r2SCAN+rVV10 run on CaI2 (P-3m1) finished: volume = 40 Å³/atom
vdW-DF3-opt2 run on Cu₂H (P3̄m1, trigonal) finished: volume = 9 Å³/atom
r2SCAN+rVV10 run on NaAgAs₂Te₄ (R3̄m, rhombohedral) finished: volume = 27 Å³/atom
r2SCAN+rVV10 run on Sn₂Sb₂Se₅ (P3̄m1, trigonal) finished: volume = 27 Å³/atom
DFT-r2SCAN run on MoCo₂P₃ (P6̄m2, hexagonal) finished: volume = 13 Å³/atom
r2SCAN+rVV10 run on Mn₂PbAs₂ (P3̄m1, trigonal) finished: volume = 22 Å³/atom
DFT-r2SCAN run on cubic Laves phase ThIr₂ finished: volume = 19 Å³/atom; vs measured: volume 18.73 Å³/atom (diffraction)
rev-vdW-DF2 run on Sb2Te2Se (Cm) finished: volume = 31 Å³/atom; vs measured: Sb2Te2Se (R-3m): volume 30.32 Å³/atom (302 K, diffraction)